Simulation summary

## tetragonal Na2HgO2 [I4/mmm], at p = 5 GPa
PBEsol results
calculated direct band gap: 1.596 eV

## Li2CN2 [I4/mmm], -3% biaxial strain in the (001) plane
r2SCAN results
calculated direct band gap: 4.197 eV

## cubic Ba2ZnTeO6 [Fm-3m]
HSE06@PBE results
calculated direct band gap: 2.448 eV

## rhombohedral GaScN2 [R3m]
PBEsol results
calculated direct band gap: 2.316 eV

## zinc-blende BP [F-43m]
GW (G₀W₀@LDA) results
calculated direct band gap: 4.297 eV
observed: BP (F-43m): smallest direct gap 4.25 eV (film, photo- and electroreflectance)

## cubic gold(I) sulfide [Pn-3m], at p = 2 GPa
PBEsol results
calculated direct band gap: 1.834 eV

## VCoSi [F-43m]
PBEsol results
calculated direct band gap: 1.034 eV

## tetragonal In2GaP3 [I-4m2]
PBE results
calculated direct band gap: 0.855 eV

## rutile SnO2 [P42/mnm], -3% biaxial strain in the (001) plane, other dimensions held
PBEsol results
calculated direct band gap: 1.539 eV
observed: unstrained SnO2 (rutile, P42/mnm): band gap 3.8 eV (powder, UV-vis-NIR diffuse reflectance)

## trigonal BeZnS2 [P3m1], biaxially strained by +3% in the (0001) plane
MS2 results
calculated direct band gap: 3.654 eV

## trigonal ZnHgSe2 [P3m1], same cell size and shape as CdHgSe2
HSE06+D3(BJ) results
calculated direct band gap: 0.518 eV

## rock-salt sodium chloride, biaxially strained by -1.5% in the (001) plane
HSE06 results
calculated direct band gap: 6.703 eV
observed: unstrained NaCl (Fm-3m): band gap 9.1 eV

## SrMoSe4 [I41/a]
HSE06@PBE results
calculated direct band gap: 1.243 eV

## B1 magnesium oxide, biaxially strained by -1% in the (110) plane
GW (G₀W₀@PBEsol) results
calculated direct band gap: 7.362 eV
observed: unstrained MgO (NaCl type, Fm-3m): band gap 8.0 eV

## zinc-blende gallium arsenide, at p = 1 GPa
GW (G₀W₀@PBE) results
calculated direct band gap: 1.338 eV
observed: GaAs (cubic, F-43m) at ambient pressure: band gap 1.4 eV (298 K)

## InGaAlP3 [P3m1]
r2SCAN results
calculated direct band gap: 1.553 eV